First-principles data

SrFeO₂ in Cmcm by r2SCAN → density 4.870 g cm⁻³, ⟨dNN⟩ 2.092 Å, lattice parameter along the a axis 3.624 Å, unit-cell edge length b 16.63 Å, c 3.970 Å, average distance d_avg from Fe to the 4 nearest atoms 1.984 Å
Zr6Ga2CN in Amm2, 2 + 2 superlattice by r2SCAN → density 6.766 g cm⁻³, ⟨dNN⟩ 2.399 Å, lattice parameter along the a axis 17.89 Å, unit-cell edge length b 3.410 Å, c 11.47 Å, average distance d_avg from N to the 6 nearest atoms 2.283 Å
SrFeCoP₂ in I4̄m2 by r2SCAN → density 5.380 g cm⁻³, ⟨dNN⟩ 2.385 Å, lattice parameter along the a axis 3.723 Å, c 11.77 Å, average distance d_avg from Sr to the 20 nearest atoms 3.414 Å
bismuth antimonate (BiSbO₄) in I4₁/a by HSE06 → density 8.044 g cm⁻³, ⟨dNN⟩ 1.984 Å, lattice parameter along the a axis 5.331 Å, c 11.47 Å, average distance d_avg from Sb to the 4 nearest atoms 1.898 Å
β-cristobalite-type germanium oxide in I4̄2d by HSE06 → density 3.497 g cm⁻³, c 7.583 Å; vs experiment: GeO2 (phase not stated): density = 4.228 g/cm³ (given as specific gravity)
Ti₃Pb in Pm3̄n by r2SCAN (remark: doubtful: the cells may be in different spin or electronic states, so their differences needn't come from the stated change) → density 7.738 g cm⁻³, ⟨dNN⟩ 2.738 Å, lattice parameter along the a axis 5.320 Å, average distance d_avg from Pb to the 12 nearest atoms 2.974 Å
AgAu₆In in P6̄m2 by r2SCAN → density 16.27 g cm⁻³, ⟨dNN⟩ 2.919 Å, lattice parameter along the a axis 5.856 Å, c 4.827 Å, average distance d_avg from Au to the 12 nearest atoms 2.937 Å
Zr8Co2IrPt in P422, 1 + 1 superlattice by r2SCAN → density 8.822 g cm⁻³, ⟨dNN⟩ 2.761 Å, lattice parameter along the a axis 6.468 Å, c 5.555 Å, average distance d_avg from Pt to the 10 nearest atoms 2.793 Å, average distance d_avg from Ir to the 10 nearest atoms 2.761 Å
Pt3Rh3Mg4In2 in Pmma, 2 + 2 superlattice by r2SCAN → density 10.76 g cm⁻³, ⟨dNN⟩ 2.690 Å, lattice parameter along the a axis 4.411 Å, unit-cell edge length b 9.685 Å, c 8.825 Å, average distance d_avg from Rh to the 8 nearest atoms 2.720 Å
chalcopyrite CuAlSe2 in I-42d by HSE06 → density 4.717 g cm⁻³, ⟨dNN⟩ 2.411 Å, lattice parameter along the a axis 5.631 Å, c 11.04 Å, average distance d_avg from Al to the 4 nearest atoms 2.399 Å; vs experiment: density = 4.7 g/cm³ (chalcopyrite), a = 5.604 Å
IrIn₂Sn₂ in Aea2, SL with (m, n) = (1, 1) by PBEsol → density 9.497 g cm⁻³, ⟨dNN⟩ 2.716 Å, lattice parameter along the a axis 6.209 Å, unit-cell edge length b 6.182 Å, c 12.01 Å, average distance d_avg from Sn to the 9 nearest atoms 3.072 Å
tungsten(IV) selenide (WSe₂) in R3̄m by r2SCAN+rVV10 → density 9.250 g cm⁻³, ⟨dNN⟩ 2.549 Å, lattice parameter along the a axis 3.299 Å, c 19.53 Å, average distance d_avg from W to the 6 nearest atoms 2.549 Å; vs experiment: WSe2 (P63/mmc): density = 9.2 g/cm³
SrY₂Se₂S₂ in P2, SL with (m, n) = (2, 2) by HSE06 → density 4.035 g cm⁻³, ⟨dNN⟩ 2.803 Å, lattice parameter along the a axis 6.910 Å, unit-cell edge length b 8.208 Å, c 7.420 Å, β (conventional cell) 107.6 degrees
Hf₂CoPt in P2₁/m by r2SCAN → density 14.88 g cm⁻³, ⟨dNN⟩ 2.642 Å, lattice parameter along the a axis 5.295 Å, unit-cell edge length b 4.173 Å, c 6.540 Å, β (conventional cell) 109.2 degrees
Sc₂Co₃Ir₃B₄ in P6/mmm, SL with (m, n) = (2, 2) by PBEsol → density 10.65 g cm⁻³, ⟨dNN⟩ 2.227 Å, lattice parameter along the a axis 5.194 Å, c 11.83 Å, average distance d_avg from Ir to the 4 nearest atoms 2.192 Å, average distance d_avg from Co to the 4 nearest atoms 2.024 Å
hafnium disulphide (HfS₂) in P6₃/mmc by r2SCAN+D3(BJ) → density 6.077 g cm⁻³, ⟨dNN⟩ 2.554 Å, lattice parameter along the a axis 3.514 Å, average distance d_avg from Hf to the 6 nearest atoms 2.554 Å; vs experiment: HfS2 (hexagonal, P-3m1): density = 6.03 g/cm³ (theoretical density)
Ta3Fe in Cmcm by r2SCAN → density 15.56 g cm⁻³, ⟨dNN⟩ 2.714 Å, lattice parameter along the a axis 6.376 Å, unit-cell edge length b 8.961 Å, c 4.473 Å, average distance d_avg from Fe to the 8 nearest atoms 2.731 Å
ScFeSiSe in C2/m, SL with (m, n) = (2, 2) by r2SCAN → density 4.902 g cm⁻³, ⟨dNN⟩ 2.516 Å, lattice parameter along the a axis 20.89 Å, unit-cell edge length b 3.746 Å, c 7.230 Å, β (conventional cell) 95.27 degrees
Pu₂Ir₃Rh₃B₄ in P6/mmm, SL with (m, n) = (2, 2) by PBEsol → density 15.05 g cm⁻³, ⟨dNN⟩ 2.283 Å, lattice parameter along the a axis 5.586 Å, c 11.56 Å, average distance d_avg from Rh to the 4 nearest atoms 2.158 Å, average distance d_avg from Ir to the 4 nearest atoms 2.173 Å
PdPtSi in P4/nmm, 1 + 1 superlattice by r2SCAN → density 11.82 g cm⁻³, ⟨dNN⟩ 2.467 Å, lattice parameter along the a axis 3.950 Å, c 5.934 Å, average distance d_avg from Pt to the 10 nearest atoms 2.695 Å, average distance d_avg from Pd to the 10 nearest atoms 2.702 Å
Mn₂Fe₄SiGe in P4/mmm, SL with (m, n) = (1, 1) by PBEsol → density 8.006 g cm⁻³, ⟨dNN⟩ 2.494 Å, lattice parameter along the a axis 3.554 Å, c 7.125 Å, average distance d_avg from Ge to the 12 nearest atoms 2.534 Å, average distance d_avg from Si to the 12 nearest atoms 2.496 Å
TiAu₅ in Cmmm by r2SCAN → density 16.48 g cm⁻³, ⟨dNN⟩ 2.828 Å, lattice parameter along the a axis 4.220 Å, unit-cell edge length b 12.41 Å, c 3.974 Å, average distance d_avg from Ti to the 12 nearest atoms 2.880 Å
BiInAsP in R3m, SL with (m, n) = (2, 2) by PBEsol → density 7.644 g cm⁻³, ⟨dNN⟩ 2.795 Å, lattice parameter along the a axis 3.912 Å, c 42.25 Å, average distance d_avg from As to the 6 nearest atoms 2.906 Å, average distance d_avg from P to the 6 nearest atoms 2.828 Å
Sr₃CaAg₂Sb₂ in P4̄m2 by HSE06 → density 5.187 g cm⁻³, ⟨dNN⟩ 3.386 Å, lattice parameter along the a axis 5.564 Å, c 7.882 Å, average distance d_avg from Ag to the 14 nearest atoms 3.635 Å